Simulation summary

Sn2Hf in I4/mcm | HSE06 | mean atomic volume 25.6 Å^3/atom
NiCu in R-3m | TM | mean atomic volume 10.8 Å^3/atom
SrInBi in P3m1 | PBEsol | mean atomic volume 33.8 Å^3/atom
MoZr2Ti in Fm-3m | r²SCAN | mean atomic volume 19.3 Å^3/atom
MnIn2S2Se2 in P1 | r2SCAN+rVV10 | mean atomic volume 26.1 Å^3/atom
In2ScGaN4 in Cmmm | rMS-RPBEl | mean atomic volume 11.8 Å^3/atom
Y4Ge2Br3Cl in Cm | rev-vdW-DF2 | mean atomic volume 28.2 Å^3/atom
RuTa in Cmmm | r2SCAN+SOC | mean atomic volume 15.7 Å^3/atom; vs observed: RuTa (P4/mmm): volume = 15.79 Å³/atom (diffraction)
Hg6S2TeSe3 in P1 | Stillinger-Weber (force field) | mean atomic volume 27.9 Å^3/atom
Zn2RbCsP2 in P-3m1 | r²SCAN | mean atomic volume 27.2 Å^3/atom
HgCdMgS3 in Imm2 | PET-MAD-S 1.6 (machine-learned potential) | mean atomic volume 24.7 Å^3/atom
InScN2 in P3m1, -1.5% axial strain in the [1-100] direction | PBEsol | mean atomic volume 14.6 Å^3/atom
GaPd3Mg2 in P-3m1 | HSE06 | mean atomic volume 15.3 Å^3/atom
CrPb2O4 in I4/mmm | PBEsol | mean atomic volume 13.1 Å^3/atom
AlGa3NSb3 in Pmm2 | PET-MAD-S 1.6 (machine-learned potential) | mean atomic volume 23.7 Å^3/atom
tungstia in Pbcn, at a pressure of 3 GPa | PBEsol | mean atomic volume 12.8 Å^3/atom; vs observed: WO3 (P21/c) at ambient pressure: volume = 13.24 Å³/atom (diffraction)